LDA predicts that Ca3 Fe1 N3 (#176) has a mean atomic volume of 15 Å³/atom.
r²SCAN predicts that Mo1 N2 Ti1 (#174) (+0.8% (0001) biaxial strain) has a mean atomic volume of 11 Å³/atom.
EDIP (force field) gives 8H-SiC (P63mc) (-3% uniaxial strain along [0001]) a mean atomic volume of 10 Å³/atom. Experimentally, unstrained SiC (8-layer polytype, P63mc) has a volume of 10.34 Å³/atom (diffraction).
PBE+D3(BJ) predicts that rooseveltite (BiAsO<sub>4</sub>) has a theoretical lowest direct band-gap energy E<sub>dir</sub> of 3.474 eV.
LDA predicts that C1 In2 Te1 (#160) (+1.5% axial strain in the [0001] direction) has a theoretical E<sub>g</sub> of 0.0 eV.
PBEsol predicts that I1 Mg1 P1 Zn1 (#156) (-0.8% (0001) biaxial strain) (remark: without LO-TO splitting) has a highest phonon wavenumber at q = 0 (without LO–TO splitting) of 404 1/cm.
PW91 predicts that P1 Y1 (#225) (remark: without LO-TO splitting) has a highest phonon wavenumber at q = 0 (without LO–TO splitting) of 240 1/cm.
PBE predicts that Ga1 In2 P1 Sb2 (#44) (under +1.8% shear between [100] and [001]) has a lowest zone-centre optic mode frequency (negative when imaginary) of 37.94 1/cm.